Calculated properties

r2SCANh gives Al5AuS8 (F-43m) a formation energy from the elements of -1.11 eV atom⁻¹.
r²SCAN gives Cd3Cs2Se3S (C2) (spin polarisation off) a calculated electronic band gap of 2.23 eV.
r2SCAN+U predicts that the (102) surface of V3TlO8 (P21/m) has a surface formation energy of 0.27 J m-2.
r²SCAN gives normal spinel Ga2MgO4 an atomic volume of 10.4 Å^3/atom.
r2SCAN+U predicts that CuLuO3 (Pbcm) has a bulk modulus of 153 GPa.
r²SCAN predicts that Cd2Se7O16 (P1) has a formation energy from the elements of -0.82 eV atom⁻¹.
r2SCAN+D4 predicts that Ag2PtH2 (Cmcm) has a bulk modulus of 74 GPa.
HSE06 gives BeCu2SiS4 (I-4) a calculated minimum direct band gap of 3.06 eV, a density of 3.62 g cm⁻³ and a ΔE vs. competing phases of -21 meV per atom.
PBEsol predicts that Co3RuGa4 (Im-3m) has a bulk modulus of 209 GPa.
r²SCAN gives the (100) surface of Ta2SnMg2O9 (C2/c) an ionization energy of 5.26 eV.
r²SCAN gives BiZnAs (P41212) a density of 6.64 g cm⁻³, a ΔE vs. competing phases of 95 meV per atom and a cohesive energy (E_coh) of 2.26 eV atom⁻¹.
G0W0@r2SCAN predicts that BeMg2P2 (P63/mmc) has a calculated G₀W₀ quasiparticle gap to which the spectrum is aligned of 2.04 eV and a calculated QP gap at the G0W0 level of 2.04 eV.
HSE06, on the structure from r2SCAN+rVV10 gives TiWMoO8 (P21) a high-frequency dielectric constant (HSE06) of 5.43.
r²SCAN gives the (132) surface of GaO (Imm2) a surface formation energy of 1.18 J m-2.
r²SCAN predicts that Al3Mg (P3m1) has an atomic volume of 17.9 Å^3/atom.
r²SCAN predicts that SnAlF5 (P21/c) has a shear elastic modulus of 19 GPa and a Young's modulus E of 45 GPa.
r²SCAN gives Zr4MgN6 (C2/m) a net magnetization of 0.00 Bohr magnetons per atom.
r2SCAN+D4 predicts that GeSe2 (Ibam) has a calculated Kane energy at the minimum direct band gap of 0.01 eV.
Ziman's formula (on r2SCAN's electron-phonon coupling, with PBEsol's spin-orbit correction) predicts that Hf2BTe (P63/mmc) (spin-orbit: if heavy) has a relative increase in electron-phonon resistivity with temperature at 300 K in r²SCAN (spin-orbit correction included, if any) of 0.397 % per K.
r²SCAN predicts that the (10-1) surface of Pt6Si5 (P21/m) has a WF of 4.84 eV.
r²SCAN gives V2ZrO7 (C2/c) a highest zone-centre vibrational wavenumber excluding the longitudinal-optical (LO) shift of 1030 cm-1, a scattering efficiency S of the strongest band at Raman shifts from 700 to 1400 cm⁻¹ of 274.6 10⁻⁹ per cm and steradian, an integrated intensity of the strongest Raman peak between 700 and 1400 cm⁻¹ relative to the whole spectrum of 19 % and a differential Raman cross-section per unit volume summed over all non-LO lines between 700 and 1400 cm⁻¹ of 839.4 10⁻⁹ per cm and steradian. When V2ZrO7 (Pa-3) is measured, the highest zone-centre phonon is 1023 cm⁻¹ (powder, 295 K, Raman).
r²SCAN gives NiF3 (Fd-3m) a C*ab of 17, a CIELAB lightness of 37, an a* (+ red, − green) of 16, a b* value of -6, a solar absorption efficiency of a flat surface of 77 % and a luminous transmittance in daylight (200 nm film) of 8 %.
HSE06 predicts that Nb2PbO6 (Pbcn) has a calculated minimum direct band gap of 4.29 eV.
PBEsol predicts that Cu5Ca (P6/mmm) has a ρ(300 K) of 5.3 μΩ cm.
G0W0@r2SCAN gives ordered Ga1.5Al0.5O3 (R3) (start: r²SCAN) a lowest direct QP gap from one-shot GW starting from r2SCAN of 6.21 eV and a difference between the direct and fundamental band gaps (G0W0 from r2SCAN) of 0.20 eV. In the lab, Ga1.5Al0.5O3 (alloy, monoclinic beta, C2/m) shows a band gap of 5.15 eV (film, XPS energy loss onset).
r2SCAN with the gap of HSE06, with independent particles predicts that Sc4Sb4SeS11 (P1) (gap: HSE06, wavelength: 1310, height: 262) has a maximum refractive index over all polarization directions at a wavelength of 1310 nm of 3.12.
phonons alone in PBEsol, at 300 K gives orthorhombic NiSi (Pnma) an electron MFP at 300 K of 15.3 nm.
r2SCAN+rVV10 predicts that RhPS (R3) has a density of 6.11 g cm⁻³, a ΔE vs. competing phases of -216 meV per atom and a cohesive energy (E_coh) of 5.03 eV atom⁻¹. Experimentally, RhPS (pyrite type) has a density of 6.14 g/cm³ (298 K, X-ray density).
r²SCAN gives CdLi3GeP3 (Cc) a shear elastic modulus of 35 GPa and a Young's modulus E of 85 GPa.
r²SCAN predicts that Ag3PdH (P4/mmm) has a transport spin polarization (negative if minority spins dominate) of 0.00 %, a minimum plasma frequency over all directions of 6.73 eV, an ωp (maximum over directions) of 7.08 eV, a resistivity × mean free path (ρλ) of 11.6 10⁻¹⁶ Ω m², a ρ × λ (best axis) of 11.3 10⁻¹⁶ Ω m² and a worst-axis ρλ product of 12.3 10⁻¹⁶ Ω m².
strained cells' levels (r2SCAN, without spin-orbit coupling) predicts that PbCsAs (P63mc) has a DP constant for holes of 0.3 eV.
r²SCAN gives Al12Be12Li5 (I-43m) (wavelength: 1240, thickness: 10) a smallest principal plasma frequency ħω_p of 3.75 eV, an Ep,mid/Ep,max of the three principal plasma energies of 1, a reflectivity R(λ = 1240 nm) of 67 %, a −ε′/ε″ (1240 nm) of 0.00, a CIELAB lightness of 85 and an a* (+ red, − green) of -1.